Calculations on Ge3Si3N8 in R3 with DFT-HSE06 yield a calculated E_gap of 4.8 eV.
With revM06, we obtain for Zr₃TiO₈ in I-42m ((001) in-plane biaxial strain of +1.6%) a calculated E_gap of 7.2 eV.
Experimentally, NiFe (P4/mmm) has a volume of 11.49 Å³/atom (diffraction). Calculations on L10 NiFe with DFT-PBEsol yield an atomic volume of 11 Å^3/atom.
With DFT-HSE06, we obtain for In₂Al₃As₃Sb₂ in Imm2 ((001) in-plane biaxial strain of +0.5%) an atomic volume of 28 Å^3/atom.
Calculations on Sr₈Ir₄CoPt₃ in R3m with DFT-PBEsol yield an a-axis lattice constant of 8.609 Å, a length of lattice vector c of 23.82 Å, a ρ of 6.889 g/cm³ and a mean NN distance of 2.766 Å.
As measured, YAl3B4O12 (R32) at ambient pressure has an optical gap of 7.5 eV (ultraviolet transmission cutoff). Calculations on YAB (YAl₃B₄O₁₂) in R32 (at p = 16 GPa) with DFT-HSE06 yield a calculated Eg (direct) of 7.624 eV.
With r2SCAN+rVV10, we obtain for C₂H₈N₆NiS₂ in P2₁/c a shortest bond length from S to its first coordination sphere of 1.762 Å and a distance from S to its farthest first-shell neighbor of 1.762 Å.
Calculations on 1T-niobium disulfide with r2SCAN+D3(BJ) yield an atomic volume of 19 Å^3/atom.